{"compound": "CuPt-ordered GaP₀.₅As₀.₅", "space_group": "#160", "system": "(112̄0) biaxial strain, ε = +1.5%", "method": "HSE06@PBE", "calculated band gap [eV]": 1.5, "lab value": "unstrained GaP0.5As0.5 (alloy, F-43m): band gap = 2.0 eV (300 K)"}